Computed values

[SevenNet-l3i5 (machine-learned potential)] O6SnSrTi2 (Fm-3m, No. 225): V/N = 12 Å3/atom
[PET-OMat-S (machine-learned potential)] BIn4P3Sb2 (R3m, No. 160): V/N = 27 Å3/atom
[GFN1-xTB (tight binding)] Sn2GeSi2 (R3m), +2% biaxial strain in the (0001) plane: V/N = 27 Å3/atom
[LDA] AlB2-type B2Y, -1.5% uniaxial strain along [1-100]: V/N = 11 Å3/atom; vs experiment: unstrained B2Y (P6/mmm): volume 12.12 Å³/atom (diffraction)
[AM05] SeSn3Te3Zn (R3m, No. 160): V/N = 37 Å3/atom
[PBE] NV (P6_3/mmc, No. 194): V/N = 9 Å3/atom; vs experiment: NV (Fm-3m): volume 8.77 Å³/atom (diffraction)
[SevenNet-0 (machine-learned potential)] Co2NiPdPt2 (C2/m, No. 12), at 3 GPa: V/N = 13 Å3/atom
[MACE-MPA-0 (machine-learned potential)] CoFe5 (P-3m1, No. 164): V/N = 12 Å3/atom